Computed values

## RuPt4 [Immm], (001) surface, 6.9 Å film
DFT (PBEsol) results
work function: 4.83 eV

## Nb₂WMo₂ [R3̄m], (0001) face, d_slab = 9.2 Å
optB86b-vdW results
work function: 4.13 eV

## Pd₂InSb [Pmn2₁], (100) face, d_slab = 3.9 Å
r2SCAN meta-GGA results
work function: 4.41 eV

## SnCuO2 [P4mm], sheet, 2 layers
LDA+U results
remark: doubtful
work function: 5.49 eV

## BeNi3Al2 [Cmmm], (010) surface, 18.0 Å film
PW91 results
work function: 4.50 eV

## Si₅C, (112̄0) slab, roughly 7 Å in thickness, a {110} face of the cubic parent, outermost silicon substituted with tin
rSCAN results
work function: 4.51 eV

## HfSbCl [P3m1], two-dimensional (2D) nanosheet, layer number N = 1
DFT-LDA results
remark: doubtful
work function: 4.22 eV

## Ca₂N (dicalcium nitride), (112̄0) slab, thickness ≈ 9 Å, Ba substituted for the outermost Ca
DFT (PBE) results
work function: 2.01 eV

## PtNiSe2 [R3m], sheet, 1 layer
DFT-LDA results
remark: doubtful
work function: 5.29 eV

## TiTaRu₂ [P4/mmm], (110) face, d_slab = 6.5 Å
DFT (PBE) results
work function: 4.66 eV

## WMoSi₄ [Cmmm], (100) face, d_slab = 6.8 Å
r2SCAN meta-GGA results
work function: 4.23 eV

## YNi₂Si₂ [I4/mmm], (100) face, d_slab = 5.9 Å
DFT (PBEsol) results
work function: 4.25 eV

## Ba₂N (dibarium nitride) [R3̄m], (112̄0) face, d_slab = 3.9 Å
r2SCAN meta-GGA results
work function: 1.70 eV

## Ru2Si [Pnma], (001) surface, 14.8 Å film
DFT (PBE) results
work function: 4.48 eV

## NbMoS4, As substituting for S (next to 2 Mo and 1 Nb) in a sheet, 12.5% As
DFT (PBE) results
remark: doubtful
work function: 5.89 eV

## RuCo₂, (100) slab, ~9 Å thick ({10-12} of the parent hexagonal lattice), outermost Co replaced by Rh
DFT-LDA results
work function: 4.90 eV

## Co (cobalt) [Fm3̄m], (001) face, d_slab = 3.5 Å
r2SCAN meta-GGA results
work function: 4.49 eV
expt.: Co (fcc, Fm-3m): work function 5 eV

## tetragonal tungsten disilicide, (001) face, d_slab = 15.7 Å
r2SCAN meta-GGA results
work function: 4.60 eV
expt.: WSi2 (I4/mmm): work function 4.7 eV (approximate mid-value of reported values)

## Hf2ZrWC4 [C2/m], (010) surface, 6.4 Å film
DFT (PBEsol) results
work function: 3.70 eV

## rock-salt hafnium mononitride [Fm3̄m], (001) face, d_slab = 4.5 Å
RPBE results
work function: 1.92 eV
expt.: HfN (Fm-3m): work function 3.7 eV

## W [Im-3m], (111) surface, 22.8 Å film
r2SCAN+rVV10 results
work function: 4.35 eV
expt.: work function 4.47 eV (bcc, single crystal, (111) face, field emission retarding potential)

## In (indium), (111) slab, thickness ≈ 10 Å, Sr substituted for the outermost In
r2SCAN meta-GGA results
work function: 2.38 eV

## Zr₃CN [R3̄], (0001) face, d_slab = 15.8 Å
DFT (PBEsol) results
work function: 4.64 eV

## ZrVP [Pnma], (001) face, d_slab = 3.9 Å
DFT-LDA results
work function: 3.61 eV

## L11 CoPt, (101̄0) face, d_slab = 3.8 Å
DFT (PBEsol) results
work function: 5.13 eV

## MnFeTe₂ [P3̄m1], (101̄0) face, d_slab = 7.2 Å
DFT (PBE) results
work function: 4.49 eV

## L12 Ni₃Fe, (111) face, d_slab = 4.0 Å
DFT (PBEsol) results
work function: 5.11 eV

## B20 manganese monosilicide [P2₁3], (001) face, d_slab = 6.7 Å
DFT (PBEsol) results
work function: 4.39 eV

## ReSTe [R3m], two-dimensional (2D) nanosheet, 4 monolayers
PBE+D3(BJ) results
remark: doubtful
work function: 4.57 eV

## FeNiB₂ [Pmn2₁], (100) face, d_slab = 4.6 Å
RPBE results
remark: doubtful
work function: 4.78 eV

## NbSnPtSe₅S, two-dimensional (2D) nanosheet
SCAN results
remark: doubtful
work function: 4.64 eV

## LaFeSi [P4/nmm], (100) surface, 8.1 Å film
r2SCAN meta-GGA results
remark: doubtful
work function: 3.15 eV
expt.: LaFeSi (P4/nmm): work function 3.2 eV (powder)